HSE06+D3(BJ) gives S3 Te1 V1 Zr1 in P3m1 a net magnetic moment μ of 0.27 Bohr magnetons per atom. DFT (PBEsol) gives Co1 Cu1 P1 in P4/nmm a net magnetic moment μ of 0.04 Bohr magnetons per atom. BEEF-vdW predicts that B20 CrGe has a net magnetic moment μ of 0.49 Bohr magnetons per atom. r2SCAN meta-GGA gives Zr2VCr in R-3m (on the lattice of Zr2VMo) a net magnetic moment μ of 0.50 Bohr magnetons per atom. r²SCAN+rVV10 gives MnNi2SnN in P4/mmm a net magnetic moment μ of 0.51 Bohr magnetons per atom. PBEsol+U gives Ir1 Mo1 O6 Ru1 in P3m1 ((0001) in-plane biaxial strain of +1%) a net magnetic moment μ of 0.22 Bohr magnetons per atom. r2SCAN meta-GGA predicts that CdMn2ZrO6 in R3 has a net magnetic moment μ of 0.80 Bohr magnetons per atom. rVV10 gives Fe1 Pd2 Pt1 in P4/mmm a net magnetic moment μ of 1.06 Bohr magnetons per atom. OFR2 gives LaIrBiO6 in P312 a net magnetic moment μ of 0.11 Bohr magnetons per atom. DFT (PBEsol) predicts that Nb3CoAl3Ga2 in P-62m (on the lattice of Nb3CoAl3Si2) has a net magnetic moment μ of 0.10 Bohr magnetons per atom. r²SCAN+D3(BJ)-ATM gives O8 P2 Sr1 V1 in C2/m a net magnetic moment μ of 0.08 Bohr magnetons per atom. HSE06 hybrid DFT predicts that Cr2 Ge1 Si1 Y1 in I4mm (remark: not the ground state) has a net magnetic moment μ of 1.37 Bohr magnetons per atom. r2SCAN meta-GGA gives Cd2 Fe9 Zn1 in Cmmm a net magnetic moment μ of 1.99 Bohr magnetons per atom. DFT (PBEsol) predicts that Co1 La1 in Cmcm has a net magnetic moment μ of 0.24 Bohr magnetons per atom. r²SCAN-L gives Mn1 Mo2 S2 Se4 in P3m1 (remark: not the ground state) a net magnetic moment μ of 0.30 Bohr magnetons per atom. PBEsol+SOC predicts that Mn1 Sb2 in I4/mcm has a net magnetic moment μ of 1.03 Bohr magnetons per atom. BLYP+U predicts that Na2V2Br5Cl in Amm2 (remark: not the ground state) has a net magnetic moment μ of 0.60 Bohr magnetons per atom. r²SCAN+rVV10 predicts that Pd5Mn in Cmmm has a net magnetic moment μ of 0.95 Bohr magnetons per atom. r2SCAN meta-GGA predicts that Hf2Zr2TiCrN6 in C2 (remark: not the ground state) has a net magnetic moment μ of 0.27 Bohr magnetons per atom. r²SCAN+rVV10 predicts that CoPt3 in Pm-3m (-1.5% biaxial strain in the (001) plane) has a net magnetic moment μ of 0.76 Bohr magnetons per atom. Experiment gives unstrained Co0.25Pt0.75 (Pm-3m) a saturation moment per atom of 0.7 μB. HSE06 hybrid DFT gives Sc2NbVO7 in Cm a net magnetic moment μ of 0.18 Bohr magnetons per atom. OFR2 predicts that B2 Co3 In2 in Cmmm has a net magnetic moment μ of 0.07 Bohr magnetons per atom. PBEsol+SOC gives NbCo3S4 in P-43m (remark: not the ground state) a net magnetic moment μ of 0.75 Bohr magnetons per atom. DFT-LDA gives Cr1 O2 Sn1 in P63/mmc a net magnetic moment μ of 0.73 Bohr magnetons per atom.